Benchmark for gratonite Pb9As4S15

Volume: measured: 25.38 Å³/atom (diffraction) | calculated: r²SCAN+rVV10 25.42 Å³/atom
Density: measured: 6.22 g/cm³ (gratonite); 6.18 g/cm³ (gratonite, rhombohedral, calculated from X-ray cell); 6.2 g/cm³ (gratonite) | calculated: r²SCAN+rVV10 6.17 g/cm³
Band gap: measured: 1.59 eV (gratonite, powder, diffuse reflectance spectroscopy); 1.6 eV (gratonite) | calculated: r²SCAN+rVV10 1.81 eV; HSE06 2.21 eV; G0W0 with spin-orbit coupling 2.04 eV